When YPtCrO5 in P21/c is calculated with r2SCAN+U, the total magnetic moment per atom is 0.00 μB/atom.
We ran r2SCAN on the (103) surface of Ni2Pd2Cu in I4/mmm and found that its work function is 4.64 eV.
When Fe2Ga2Ge3 in P4/nmm is calculated with r2SCAN, the total magnetic moment per atom is 0.00 μB/atom.
When a (110) slab of wurtzite-derived Mg2SbN3 in Cmc2_1 is calculated with r2SCAN+rVV10, the E_surf is 1.93 J/m2.
We ran r2SCAN+U on Ba2FeCrO5 in Pmc2_1 and found that its calculated density is 5.48 g/cm³ and its energy relative to competing phases is -18 meV per atom.
We ran PBEsol on β-NiAl and found that its V/N is 11.7 Å³ per atom. In the lab, it shows a volume of 11.96 Å³/atom (diffraction).
When Ni2ZnAs2 in P-1 is calculated with r2SCAN+rVV10, the V/N is 14.3 Å³ per atom.
When ZrSiSe4 in P21/c is calculated with r2SCAN+rVV10, the calculated density is 4.63 g/cm³, the energy relative to competing phases is 6 meV per atom and the cohesive energy Ec is 4.63 eV atom⁻¹.